Computed values

vdW-DF-C09 run on Ir3VO8 (space group Cmmm) finished: net magnetic moment = 0.05 μB per atom
LDA (VWN) run on MnCl2 (space group R-3m), on the lattice of NiCl2 finished: net magnetic moment = 1.67 μB per atom
DFT-LDA run on FePtNi6 intermetallic (space group Fm-3m) finished: net magnetic moment = 0.85 μB per atom
DFT (PBE) run on Cu1 O1 Te1 V1 (space group P4/nmm), under biaxial strain of +1% in the (001) plane finished: net magnetic moment = 0.52 μB per atom
DFT-LDA run on IrMn intermetallic (space group P4/mmm), -1.5% [110] uniaxial strain (remark: doubtful) finished: net magnetic moment = 0.34 μB per atom
r2SCAN meta-GGA run on PdFe intermetallic (space group Pm-3m) (remark: not the ground state) finished: net magnetic moment = 1.80 μB per atom [lab value: PdFe (disordered fcc, Fm-3m): saturation moment per atom 1.5 μB (298 K, atomically disordered)]
PBE+U run on NaYCr3O8 (sodium yttrium chromium oxide) (space group P3m1) finished: net magnetic moment = 0.46 μB per atom
rev-vdW-DF2 run on Se3 Te5 V2 W2 (space group P3m1) finished: net magnetic moment = 0.13 μB per atom
DFT (PBE) run on cubic Laves phase NbCo2 (remark: doubtful) finished: net magnetic moment = 0.15 μB per atom
SCAN run on Hf2ZrVO8 (space group Cmmm), -2.4% biaxial strain in the (001) plane finished: net magnetic moment = 0.08 μB per atom
DFT (PBEsol) run on FeCoNi intermetallic (space group I4mm), under 8 GPa finished: net magnetic moment = 1.60 μB per atom [lab value: Fe0.3333Co0.3333Ni0.3333 (alloy, Fm-3m) at ambient pressure: saturation moment per atom 1.7 μB (5 K, SQUID magnetometry)]
PBE+U run on Mg3 Ni1 O12 Si4 (space group C2) finished: net magnetic moment = 0.10 μB per atom
DFT-LDA run on HgCr2S4 (mercury chromium sulfide) (space group Fd-3m), uniaxial ε_[001] = -3%, ε⊥ = 0 finished: net magnetic moment = 0.85 μB per atom [lab value: unstrained HgCr2S4 (spinel, Fd-3m): saturation moment per atom 0.764 μB]
r2SCAN meta-GGA run on Ba3ZnV2O9 (space group P-3m1) finished: net magnetic moment = 0.00 μB per atom
PBE+U run on Ge1 Na1 O5 V1 (space group C2/c) finished: net magnetic moment = 0.00 μB per atom
DFT (PBE) run on Fe7Ni intermetallic (space group C2/m), +1.6% [100] uniaxial strain finished: net magnetic moment = 2.24 μB per atom
SCAN run on Sr2CdOsO6 (strontium cadmium osmium oxide) (space group Fm-3m) finished: net magnetic moment = 0.20 μB per atom
DFT (PBE) run on Sr3HfRuO7 (space group I4mm), +0.8% biaxial strain in the (001) plane (remark: doubtful) finished: net magnetic moment = 0.18 μB per atom
r2SCAN meta-GGA run on NaNiVO4 (sodium nickel vanadium oxide) (space group Cmcm) finished: net magnetic moment = 0.00 μB per atom
PBE+U run on Sr2TiMnO6 (strontium titanium manganese oxide) (space group P4/mmm) (remark: not the ground state) finished: net magnetic moment = 0.31 μB per atom
r2SCAN meta-GGA run on Fe7Sn4 intermetallic (space group P-6m2) finished: net magnetic moment = 1.57 μB per atom
DFT (PBEsol) run on RuCoNi (space group P3m1) finished: net magnetic moment = 0.72 μB per atom
DFT (PBEsol) run on TiBiAl2O6 (space group R3), +1.5% shear strain between [11-20] and [1-100] finished: net magnetic moment = 0.10 μB per atom
DFT (PBE) run on CaFeF4 (space group I4/mcm) finished: net magnetic moment = 0.67 μB per atom